Calculated properties

When tetragonal AlGe$_2$Sb (space group I$\bar{4}$2d) (ε$_{biax}$ = +1.6% in the (001) plane) is calculated with HSE06, the volume is 27.0 Å³ per atom.
When tetragonal PtYP$_2$ (space group I$\bar{4}$m2) is calculated with r2SCAN+rVV10, the volume is 18.4 Å³ per atom.
When SrCu3 (space group R-3m) is calculated with PBEsol, the volume is 19.3 Å³ per atom.
When HfWCS (space group P-6m2) is calculated with PBEsol, the volume is 13.5 Å³ per atom.
When Sr3CaSe8 (space group P2) is calculated with PBEsol, the volume is 27.2 Å³ per atom.
When trigonal ordered Cd$_{0.5}$Zn$_{0.5}$Se$_{0.25}$Te$_{0.75}$ (space group P3m1) is calculated with r²SCAN, the volume is 30.3 Å³ per atom.
When tetragonal AuLaAs (space group I4$_1$md) is calculated with HISS, the volume is 23.8 Å³ per atom.
We ran MACE-MPA-0 (machine-learned potential) on In3Al2P2Bi3 (space group R3m) and found that its volume is 31.0 Å³ per atom.
We ran MS-PBEl on cubic InHf$_3$ (space group Pm$\bar{3}$n) and found that its volume is 21.3 Å³ per atom.
Experiment gives unstrained NbC (Fm-3m) a volume of 11.16 Å³/atom (diffraction). We ran LDA on rock-salt NbC (space group Fm-3m) (+1% biaxial strain in the (110) plane) and found that its volume is 11.2 Å³ per atom.
Experimentally, unstrained MnNi3 (Pm-3m) has a volume of 11.60 Å³/atom (diffraction). When L12 MnNi3 (space group Pm-3m) (+0.8% biaxial strain in the (001) plane) is calculated with MEAM (force field), the volume is 11.4 Å³ per atom.
When unstrained NbN (P63/mmc) is measured, the volume is 10.55 Å³/atom (diffraction). When δ′-NbN (ε$_{biax}$ = -0.5% in the (11$\bar{2}$0) plane) is calculated with PET-OMat-S (machine-learned potential), the volume is 10.9 Å³ per atom.
We ran PET-OMat-S (machine-learned potential) on monoclinic CdAg$_2$SiSeTe$_3$ (space group Cm) (ε$_{biax}$ = -1.2% in the (100) plane) and found that its volume is 30.4 Å³ per atom.
We ran LDA on trigonal ZnSnTe$_2$ (space group P3m1) and found that its volume is 30.8 Å³ per atom.
We ran PBEsol on orthorhombic CuCsS (space group Cmcm) (-1.2% uniaxial strain parallel to [010]) and found that its volume is 32.4 Å³ per atom.
When orthorhombic GaInS$_2$Se (space group Cmc2$_1$) is calculated with rVV10, the volume is 24.3 Å³ per atom.
We ran optB88-vdW on rhombohedral YCaSeS (space group R3m) and found that its volume is 23.4 Å³ per atom.
When cubic RbCsO (space group F$\bar{4}$3m) is calculated with PET-MAD-S 1.6 (machine-learned potential), the volume is 28.3 Å³ per atom.
When tetragonal Ni$_2$TiSi$_2$ (space group I4/mmm) is calculated with PET-OMat-S (machine-learned potential), the volume is 12.9 Å³ per atom.
We ran PET-OMAD-S (machine-learned potential) on In2Al2AsSb3 (space group P-4m2) and found that its volume is 30.0 Å³ per atom.
We ran r²SCAN on Rb2NaScCl6 (space group Fm-3m) and found that its volume is 27.7 Å³ per atom.
We ran r²SCAN on KTlTeSe4 (space group Cm) (+1.6% biaxial strain in the (001) plane) and found that its volume is 31.1 Å³ per atom.
When Y3AlO (space group Pm-3m) is calculated with MS2, the volume is 20.9 Å³ per atom.
When orthorhombic ordered Mg$_{0.5}$Cd$_{0.5}$Se (space group Pmmn) is calculated with r²SCAN, the volume is 21.8 Å³ per atom.
When rhombohedral BaSb$_2$Al$_2$O$_7$ (space group R32) (-1.2% uniaxial strain parallel to [11$\bar{2}$0]) is calculated with PBEsol, the volume is 17.0 Å³ per atom.
When Sr2AgAuO4 (space group C2/m) is calculated with PET-OMat-S (machine-learned potential), the volume is 16.2 Å³ per atom.
When monoclinic InB$_3$P$_4$ (space group Cm) is calculated with HISS, the volume is 14.4 Å³ per atom.
We ran PET-OMat-S (machine-learned potential) on rhombohedral ordered Mg$_{0.2}$Zn$_{0.8}$S$_{0.6}$Se$_{0.4}$ (space group R3m) (+1.2% uniaxial strain parallel to [1$\bar{1}$00]) and found that its volume is 22.3 Å³ per atom.
When tetragonal BeCN$_2$ (space group I$\bar{4}$m2) (ε$_{biax}$ = +4.5% in the (001) plane) is calculated with TM, the volume is 10.1 Å³ per atom.
We ran WC on trigonal Al$_3$TlP$_4$ (space group P3m1) and found that its volume is 21.9 Å³ per atom.
In the lab, unstrained BiKO2 (C2/c) shows a volume of 18.92 Å³/atom (diffraction). We ran r²SCAN on monoclinic BiKO$_2$ (space group C2/c) (ε$_{biax}$ = +2% in the (010) plane) and found that its volume is 19.5 Å³ per atom.
We ran PBEsol+D3 on rhombohedral COS (space group R3m) and found that its volume is 17.7 Å³ per atom.